r2SCAN0 run on phenakite-type Li2MoO4 finished: low-frequency dielectric constant = 5.2; vs lab value: static permittivity = 5.5 (ceramic, microwave frequency)
vdW-DF2 run on Na2Ga2GeS6 (Fdd2) finished: unit cell dimension a = 12.898 Å, unit-cell parameter b = 23.520 Å, c-axis lattice parameter = 7.373 Å; vs lab value: a = 12.405, b = 22.73, c = 7.274 Å (293 K, diffraction, on the paper's own axes)
HSEsol run on wurtzite BeO finished: aggregate shear modulus = 168 GPa, polycrystalline Young's modulus E = 406 GPa, isotropic Poisson's ratio = 0.211, single-crystal elastic constant C11 = 472 GPa, single-crystal elastic constant C12 = 134 GPa, single-crystal elastic constant C13 = 96.1 GPa; vs lab value: shear modulus = 167 GPa (wurtzite), Young's modulus = 380 GPa (hexagonal), Poisson's ratio = 0.26 (ceramic, 99.5% BeO), C11 = 460.6 GPa (wurtzite, 298 K, ultrasonic), C12 = 126.5 GPa (wurtzite, 298 K, ultrasonic), C13 = 88.5 GPa (at room temperature, on a single crystal)
r2SCAN+rVV10 run on CuAs2O4 (#135) finished: unit cell dimension a = 8.548 Å, c-axis lattice parameter = 5.526 Å; vs lab value: a = 8.55 Å (trippkeite)
DFT-HSE06 run on KIn(TeO3)2 (#62) finished: formation enthalpy = -1.36 eV per atom
r2SCANh run on α-USi2 (remark: in its own antiferromagnetic order) finished: magnetization M = 0.00 μB/atom
r2SCAN+rVV10 run on chalcopyrite CdGeAs2 (#122) finished: atomisation energy per atom = 3.01 eV per atom
DFT-r2SCAN run on CeB6 (#221) finished: unit cell dimension a = 4.127 Å; vs lab value: a = 4.132 Å (simple cubic hexaboride, single crystal, lattice parameter measurement on grown crystals)
r2SCAN+D4 run on orthorhombic I finished: unit cell dimension a = 7.514 Å, unit-cell parameter b = 4.586 Å, c-axis lattice parameter = 9.795 Å; vs lab value: a = 7.265, c = 9.791 Å (on the paper's own axes)
DFT-r2SCAN run on Ba3NiTa2O9 (#164) finished: theoretical bandgap = 3.15 eV
rev-vdW-DF2 run on gamma′-Ni3Al finished: single-crystal elastic constant C33 = 256 GPa, single-crystal elastic constant C44 = 132 GPa, single-crystal elastic constant C66 = 132 GPa; vs lab value: C44 = 124 GPa (single crystal)
QSGW run on RbAuCl4 (#15), r2SCAN+rVV10 optimized structure finished: theoretical min. direct gap = 5.44 eV
revPBE+D3 run on LiEuPSe4 (#40) finished: volume = 23.6 Å3/atom
optB88-vdW run on Ba3Gd2P4S16 (#60) finished: local spin moment on Gd = 6.89 Bohr magnetons
MS2 run on diaspore (AlO(OH)) finished: volume = 7.4 Å3/atom; vs lab value: volume = 7.37 Å³/atom (diffraction)
vdW-DF-cx run on skutterudite CoAs3 (#204) finished: single-crystal elastic constant C33 = 266 GPa, single-crystal elastic constant C44 = 81.5 GPa, single-crystal elastic constant C66 = 81.5 GPa
LAK run on cubic Laves phase LaRh2 finished: unit cell dimension a = 7.809 Å; vs lab value: a = 7.64 Å (C15 Cu2Mg type)
r2SCAN+rVV10 run on Ni3S4 (Fd-3m) finished: formation enthalpy = -0.51 eV per atom; vs lab value: formation enthalpy = -301.2 kJ/mol (298 K)
DFT (LDA) run on Co3Al2Si3O12 garnet finished: unit cell dimension a = 11.287 Å; vs lab value: a = 11.46 Å (diffraction)
r2SCAN+rVV10 run on Li2SO4·H2O (#4) finished: theoretical min. direct gap = 6.52 eV
HSEsol run on PbAlO(BO3) (#62) finished: unit cell dimension a = 7.012 Å, unit-cell parameter b = 5.705 Å, c-axis lattice parameter = 7.939 Å; vs lab value: a = 6.921, b = 5.713, c = 8.021 Å (diffraction, on the paper's own axes)
rVV10 run on Heusler Ni2NbSn finished: unit cell dimension a = 6.238 Å; vs lab value: a = 6.16 Å (experimental value quoted from Boff 1996)
r2SCANh run on CeVO4 (I41/amd) finished: local spin moment on Ce = 0.94 Bohr magnetons
PBE0 run on KI (Fm-3m) finished: aggregate shear modulus = 5.96 GPa, polycrystalline Young's modulus E = 15.2 GPa, isotropic Poisson's ratio = 0.270, single-crystal elastic constant C11 = 25.5 GPa, single-crystal elastic constant C12 = 3.7 GPa, single-crystal elastic constant C13 = 3.7 GPa; vs lab value: shear modulus = 6.21 GPa, Young's modulus = 14 GPa, Poisson's ratio = 0.29 (NaCl structure, polycrystal, 298 K, Voigt-Reuss-Hill average of single-crystal constants, from single-crystal elastic constants), C11 = 27.4 GPa (single crystal), C12 = 4.5 GPa (cubic, single crystal, 300 K)
revTPSS run on TmAu2 (#139) finished: volume = 19.6 Å3/atom; vs lab value: volume = 19.69 Å³/atom (diffraction)
HSEsol run on rock salt EuSe (#225) finished: magnetization M = 3.50 μB/atom; vs lab value: saturation moment per atom = 3.5 μB (rock salt, 0 K, saturation magnetisation)
r2SCAN0 run on InF3 (#167) finished: formation enthalpy = -2.90 eV per atom; vs lab value: formation enthalpy = -1189.9 kJ/mol (298 K)
HSEsol run on orthorhombic perovskite LaGaO3 finished: unit cell dimension a = 5.451 Å, unit-cell parameter b = 7.705 Å, c-axis lattice parameter = 5.469 Å; vs lab value: a = 5.492 Å (295 K, diffraction, on the paper's own axes)
revPBE run on half-Heusler HfNiSn (F-43m) finished: incompressibility = 121 GPa
an optimally tuned hybrid with spin-orbit coupling run on K2CuNbS4 (#70), r2SCAN+rVV10 optimized structure finished: theoretical bandgap = 3.66 eV
optB88-vdW run on Bi2CdS4 (#12) finished: formation enthalpy = -0.50 eV per atom
DFT-r2SCAN run on HgCl2 (Pnma) finished: theoretical min. direct gap = 3.15 eV; vs lab value: band gap = 4.4 eV